{"formula": "tetragonal CsAgBr2Cl", "sg": "I4/mmm", "xc": "GGA-PBEsol", "lattice parameter along the a axis [Å]": 7.524, "c lattice constant [Å]": 10.46}
{"formula": "orthorhombic Cu2CdSiSe4", "sg": "Pmn21", "case": "carbon on the selenium site (site 2 of 3), 1/16 substitution", "xc": "r²SCAN", "lattice parameter along the a axis [Å]": 7.795, "unit-cell parameter b [Å]": 6.768, "c lattice constant [Å]": 6.581, "average bond length at the dopant site (4 nearest neighbors) [Å]": 1.959, "volumetric strain based on volume per atom [%]": -3.190}
{"formula": "TiTaZnC", "case": "(11-20) slab, thickness: approx. 9 Å, indexing: ordered cell", "xc": "GGA-PBEsol", "lattice parameter along the a axis [Å]": 5.300, "unit-cell parameter b [Å]": 7.003, "mean nearest-neighbour distance [Å]": 2.165, "thickness between the outermost atoms [Å]": 7.670}
{"formula": "tetragonal VMo2B2", "sg": "P4/mbm", "xc": "r²SCAN", "lattice parameter along the a axis [Å]": 5.878, "c lattice constant [Å]": 3.122, "theoretical density [g cm⁻³]": 8.144, "mean nearest-neighbour distance [Å]": 2.159, "minimum nearest-neighbour distance [Å]": 1.877}
{"formula": "monoclinic InGa2As3", "sg": "C2", "xc": "HSE", "lattice parameter along the a axis [Å]": 12.99, "unit-cell parameter b [Å]": 5.820, "c lattice constant [Å]": 8.246, "theoretical density [g cm⁻³]": 5.375, "mean nearest-neighbour distance [Å]": 2.490, "cell angle beta (conventional cell) [deg]": 108.2}
{"formula": "tetragonal YbCr2Si2", "sg": "I4/mmm", "case": "zirconium on the ytterbium site, 1/5 substitution", "xc": "GGA-PBEsol", "lattice parameter along the a axis [Å]": 3.712, "c lattice constant [Å]": 10.75, "average bond length at the dopant site (8 nearest neighbors) [Å]": 2.849, "volumetric strain based on volume per atom [%]": -0.901}
{"formula": "tetragonal ordered Y4Ge2.5Sn0.5", "sg": "I-4", "case": "aluminum on the germanium site (site 1 of 2), dopant: Al, 5%", "xc": "r²SCAN", "lattice parameter along the a axis [Å]": 8.962, "c lattice constant [Å]": 8.895, "average bond length at the dopant site (8 nearest neighbors) [Å]": 3.114, "volumetric strain based on volume per atom [%]": 0.401}
{"formula": "tetragonal Zr5Rh4Cu", "sg": "P4/mmm", "xc": "r²SCAN", "lattice parameter along the a axis [Å]": 3.299, "c lattice constant [Å]": 16.13, "theoretical density [g cm⁻³]": 8.806, "mean nearest-neighbour distance [Å]": 2.822, "minimum nearest-neighbour distance [Å]": 2.818}
{"formula": "hexagonal CaAs", "sg": "P-62m", "experiment": "a = 7.858, c = 5.921 Å (diffraction)", "xc": "r²SCAN", "lattice parameter along the a axis [Å]": 7.871, "c lattice constant [Å]": 5.926, "theoretical density [g cm⁻³]": 3.604, "mean nearest-neighbour distance [Å]": 2.773, "minimum nearest-neighbour distance [Å]": 2.501}
{"formula": "monoclinic Ca3Ni7Zn2", "sg": "C2/m", "xc": "r²SCAN", "lattice parameter along the a axis [Å]": 8.785, "unit-cell parameter b [Å]": 5.071, "c lattice constant [Å]": 8.473}
{"formula": "Mg3Zn3S4Se2", "sg": "Cm", "case": "As substituting for Se (next to 2 Mg and 2 Zn), 1 in 6", "xc": "HSE", "lattice parameter along the a axis [Å]": 14.81, "unit-cell parameter b [Å]": 3.942, "c lattice constant [Å]": 9.546, "average bond length at the dopant site (4 nearest neighbors) [Å]": 2.536, "volumetric strain based on volume per atom [%]": 0.192}
{"formula": "hexagonal BaPtZn", "sg": "P63/mmc", "case": "indium on the zinc site, 1/12 substitution", "xc": "r²SCAN", "lattice parameter along the a axis [Å]": 4.449, "c lattice constant [Å]": 18.50, "average bond length at the dopant site (3 nearest neighbors) [Å]": 2.671, "volumetric strain based on volume per atom [%]": 1.339}